First-principles data

crystal; space group; functional; mean atomic volume [Å3/atom]; experimental value
Ni2SbTe2; P63/mmc; LDA; 20.0; volume = 20.63 Å³/atom (diffraction)